Simulation summary

When VPtSi in P-62m is calculated with PBE (remark: not the ground state), the density of states within about 0.2 eV of the Fermi level is 0.552 states/eV per atom, the spin polarisation near the Fermi level is 8.91 % and the largest spin moment on one atom is 1.024 μB.
When Pb3Ti2SnO9 in Cm (-1% uniaxial strain along [001]) is calculated with PBE, the energy relative to the unstrained cell is 0.469 meV/atom and the uniaxial stress, positive in tension is -0.804 GPa.
Experiment gives MnTe (P63/mmc) an ordered moment of 4.62 μB (for Mn, at 2 K, by neutron diffraction, on a single crystal). When MnTe in P6$_{3}$/mmc, no. 194 (+1.5% biaxial strain in the (11-20) plane) is calculated with PBE+rVV10L, the mean Fermi velocity is 3.445 10⁵ m/s and the largest spin moment on one atom is 3.768 μB.
When Cd3HgSTe3 in Pm (+1% biaxial strain in the (100) plane, other dimensions held) is calculated with Stillinger-Weber (force field), the energy relative to the unstrained cell is 2.126 meV/atom and the mean in-plane stress, positive in tension is 1.065 GPa.